First-principles data

According to rev-vdW-DF2, PbZnO2 (space group P4mm, no. 99) has a C33 of 21.26 GPa and a C44 of 8.53 GPa.

According to PET-OMAD-S (machine-learned potential), Hf5Sr (space group P2/m, no. 10) has a bulk modulus B0 of 64 GPa.

According to GLLB-SC, monoclinic Ag2CO3 ([010] axis strained uniaxially by -2.4%) has an electron effective mass m* of 0.72 m0.

At the rVV10 level, PtPdSe4O10 (space group P-1, no. 2) ([001] axis strained uniaxially by +0.8%) shows a lattice parameter a of 5.737 Å, a unit-cell parameter b of 6.723 Å, a c-axis length of 7.130 Å, a theoretical density of 5.418 g/cm^3, a ⟨dNN⟩ of 1.788 Å and a shortest Pd–X distance (X in the first shell) of 2.061 Å.

At the PET-MAD-S 1.6 (machine-learned potential) level, NbRu2 (space group Fd-3m) (remark: without LO-TO splitting) shows a top zone-centre optical mode of 312 cm^-1.

At the PBE0@PBE level, CdZn3O4 (space group P3m1) shows a calculated bandgap energy of 2.30 eV. In experiments on CdZn3O4 (alloy, P63mc), the band gap is 2.46 eV (film, near-band-edge luminescence).

According to PBEsol, LiCrS2 (space group C2/m) has a volume per atom of 14.9 Å³ per atom. Experiment gives LiCrS2 (P-3m1) a volume of 15.57 Å³/atom (diffraction).

According to PBE+U, Hg2RhEu2Ge5 (space group Ibam, no. 72) has a net magnetization of 1.42 μB/atom.

According to CHGNet 0.3.0 (machine-learned potential), Ni2MnCo2Fe5 (space group P4/mmm, no. 123) ([100] axis strained uniaxially by -2%) has an energy relative to the unstrained structure of -0.832 meV/atom and a σ_uniaxial (tensile > 0) of 1.122 GPa.

According to PET-OMat-S+D3(BJ) (machine-learned potential), Ga3ScO6 (space group Cm, no. 8) (+3% isotropic strain within the (001) plane) has an energy relative to the unstrained structure of 19.18 meV/atom and a half-trace of the in-plane stress tensor (compression negative) of 8.732 GPa.

According to PBE+U, CdNiF4 (space group I4/mcm) has a largest atomic spin magnetic moment of 1.840 Bohr magnetons.

At the PBE+D3(BJ) level, ordered GaTe0.5Se0.5 (space group P-3m1, no. 164) ([1-100] axis strained uniaxially by -0.75%) shows an average strain perpendicular to the loading direction of 0.170 %.

According to PBE, a sheet of BiAgCl4 (+2% uniaxial strain along the shortest lattice vector) (remark: doubtful) has an electron effective mass m* of 0.65 m0.

According to PET-MAD-S 1.6+D3(BJ) (machine-learned potential), MgCaF4 (space group Cmc21, no. 36) has a relative energy vs. the Pmn21 polymorph of -59.71 meV/atom.

At the PBEsol level, InAl7N8 (space group P3m1) (+1% biaxial strain in the (10-10) plane) shows a directional harmonic mean hole mass ⟨1/mh*⟩⁻¹ of 0.774 m0, an energy relative to the unstrained structure of 2.472 meV/atom and a half-trace of the in-plane stress tensor (compression negative) of 3.690 GPa.

At the PBE level, hcp Re ([1-100] axis strained uniaxially by -0.8%) shows a volume per atom of 14.9 Å³ per atom. Measurements on unstrained Re (P63/mmc) find a volume of 14.71 Å³/atom (diffraction).

At the PBE level, SbCrN (space group P4/nmm) shows a formation energy per atom of 0.50 eV/atom.

According to LDA, a sheet of ZrS2 has an in-plane ⟨Y2D⟩ of 77.68 N/m.

According to rigid-ion Morse (force field), Cr2ZnO4 (space group I41/amd, no. 141) (+1.5% isotropic strain within the (001) plane) has a volume per atom of 10.6 Å³ per atom. As measured, unstrained Cr2ZnO4 (Fd-3m) has a volume of 10.32 Å³/atom (298 K, diffraction).

According to HSEsol, ordered CaZr0.5Ti0.5O3 (space group Fm-3m, no. 225) has a calculated bandgap energy of 3.88 eV.

At the PBEsol level, ordered AlP0.5As0.5 (space group R3m, no. 160) (+1.5% isotropic strain within the (0001) plane) shows an energy relative to the unstrained structure of 5.017 meV/atom and a half-trace of the in-plane stress tensor (compression negative) of 2.472 GPa.

At the GFN1-xTB (tight binding) level, CSi3 (space group P-4m2, no. 115) (at 3 gigapascals) shows a calculated bandgap energy of 0.00 eV.

At the RPBE level, ordered Hf0.5Ti0.5IrSi2 (space group Pm, no. 6) (at 3 gigapascals) shows a density of states within about 0.2 eV of the Fermi energy of 0.533 states/eV per atom.

At the MS2 level, GaCuAg (space group I4mm, no. 107) (remark: doubtful: it includes the strain energy of another functional's geometry) shows a formation energy per atom of -0.05 eV/atom.

According to PBEsol, NiSrSi2O6 (space group C2/c, no. 15) (using the CaNiSi2O6 cell parameters) (remark: doubtful) has a directional harmonic mean hole mass ⟨1/mh*⟩⁻¹ of 8.103 m0.

At the AM05 level, smithsonite (ZnCO3) (space group R-3c, no. 167) ([0001] axis strained uniaxially by -2.4%) shows a volume per atom of 9.3 Å³ per atom. As measured, unstrained ZnCO3 (R-3c) has a volume of 9.39 Å³/atom (diffraction).

At the PBE level, Al4Fe2Be5 (space group C2/m, no. 12) (-2.4% isotropic strain within the (001) plane) (remark: doubtful) shows an energy relative to the unstrained structure of 13.39 meV/atom.

According to rev-vdW-DF2, Sn2ZnO3 (space group Cmme) has a lattice parameter a of 5.490 Å, a unit-cell parameter b of 16.49 Å, a c-axis length of 4.788 Å, a theoretical density of 5.374 g/cm^3 and a ⟨dNN⟩ of 2.129 Å.

According to LDA, AlIn5PSb5 (space group Cm, no. 8) (+2% strain along [100], no Poisson relaxation) has an energy relative to the unstrained structure of 2.849 meV/atom and a σ_uniaxial (tensile > 0) of 1.470 GPa.

At the LAK level, Nb3Ru2N5 (space group R-3m, no. 166) shows a density of states within about 0.2 eV of the Fermi energy of 0.337 states/eV per atom.

According to r2SCAN, MoReS2Se2 (space group P-6m2) (remark: doubtful: it includes the strain energy of another functional's geometry) has a formation energy per atom of -0.52 eV/atom.

At the PBEsol level, ZnCaC2O6 (space group R-3, no. 148) shows a lowest zone-center optical phonon frequency (negative if imaginary) of 128.7 cm^-1, a mean high-frequency relative permittivity of 3.111, a direction-averaged n(0) of 1.764 and a double refraction (ne − no) of -0.226. When it is measured, the refractive index is 1.55 (minrecordite, at 589 nm, along c).